Calculated properties

Formula  Symmetry  Case  Functional  Remark  Result  experimental value
CrS  P63/mmc  -  LAK  not the ground state  mean atomic volume 17.4 Å3/atom  volume = 14.81 Å³/atom (diffraction)
Zn₄CdS₂Se₃  Imm2, orthorhombic  (100) plane strained biaxially by -2%  PBEsol+D3(BJ)  -  m_h* (harmonic average over directions) 0.289 m_0; total energy per atom referenced to zero strain 6.121 meV per atom; mean in-plane stress σ_∥ (positive = tensile) -2.239 GPa  -
Fe2Pt  C2/m  -  PBEsol  -  mean atomic volume 12.8 Å3/atom  -
beryllium mercury telluride BeHg₃Te₄  P-4m2, tetragonal  -  EV93  doubtful: the gap is so narrow that the bands may be inverted  electron effective mass m* 0.03 m_0  -
SnNi₃ intermetallic  I4/mmm, tetragonal  -  PBEsol  -  electronic density of states near the Fermi level (within about 0.2 eV) 0.900 states/eV per atom  -
silver cobalt iodide Ag₂CoI₄  P-42m, tetragonal  all spins aligned parallel  LDA  -  calculated bandgap 0.16 eV  -
Hg₃Sn₂Se₂Te₃  C2/m, monoclinic  -  r2SCAN  -  mean bond length between the Hg site and its 6 nearest neighbours 3.024 Å  -
La₂Zn₃Cd₅ intermetallic  C2, monoclinic  -  v2-sregTM  -  calculated bandgap 0.00 eV  -
Sc₂Ti₂WAl₃ intermetallic  I-4m2, tetragonal  -  PET-OMat-S (machine-learned potential)  -  K_0 106 GPa  -
GaIn₃Se₃S  R3m, rhombohedral  applied [11-20]–[0001] shear of +3.6%  LDA  -  electron effective mass m* 0.08 m_0  -
Al₃In₄P₆As  R3m, rhombohedral  -  PBEsol  -  mean atomic volume 23.6 Å3/atom  -
Co₃AgAl₄ intermetallic  P3m1, trigonal  at the lattice parameters of Co₃CuAl₄  r2SCAN  -  electronic density of states near the Fermi level (within about 0.2 eV) 0.461 states/eV per atom; spin polarization P close to the Fermi level -35.52 %; max. atomic spin moment m_s 1.798 μB  -
Sn₄Te₅S  C2/m, monoclinic  -  r2SCAN  -  formation energy from the elements -0.17 eV per atom  -
VRh8  I4/mmm  -  HISS  -  electronic density of states near the Fermi level (within about 0.2 eV) 0.650 states/eV per atom  -
Ni₂Al₃ intermetallic  P6₃/mmc, hexagonal  under an applied pressure of 6 GPa  LAK  -  electronic density of states near the Fermi level (within about 0.2 eV) 0.421 states/eV per atom  -
Cd₇S₂Se₂Te₃  C2/m, monoclinic  -  r2SCAN  -  mean bond length between the Cd site and its 6 nearest neighbours 2.909 Å  -
LaScO2Se  Cmcm  +3.6% uniaxial strain along [100], other dimensions held  HSE06  -  average nearest-neighbor distance 2.362 Å; minimum first-shell distance around La 2.427 Å; distance from lanthanum to the furthest atom in its first coordination sphere 2.427 Å  -
Cu₂NiSn intermetallic  R3m, rhombohedral  under an applied pressure of 5 GPa  PBEsol  -  electronic density of states near the Fermi level (within about 0.2 eV) 0.401 states/eV per atom  -
Sn2H2Cl4  P21/c  -  r2SCAN+rVV10  -  m_h* (harmonic average over directions) 2.209 m_0  -
ZnHg2S2Se  C2  -  rev-vdW-DF2  -  m_h* (harmonic average over directions) 0.719 m_0  -
CaPbSeO6  P312  -  HSE06  doubtful  m_h* (harmonic average over directions) 5.624 m_0  -
indium tin telluride InSnTe₂  P4/mmm, tetragonal  -  PBEsol  -  formation energy from the elements -0.28 eV per atom  -
vanadium molybdenum phosphide VMoP₂  P-6m2, hexagonal  -  LDA  -  electronic density of states near the Fermi level (within about 0.4 eV) 0.545 states/eV per atom  -
beryllium arsenide BeAs₂  C2/c, monoclinic  under an applied pressure of 12 GPa  PBEsol  -  mean atomic volume 16.6 Å3/atom  -